Benchmark for YbPd5Al2 (I4/mmm)

### Lattice constant c
| source | value | notes |
|---|---|---|
| DFT-PBEsol | 14.66 Å | calculated |
| measured | 14.592 Å | polycrystal, Guinier powder X-ray diffraction |

### Lattice constant a
| source | value | notes |
|---|---|---|
| DFT-PBEsol | 4.09 Å | calculated |
| measured | 4.087 Å | polycrystal, Guinier powder X-ray diffraction |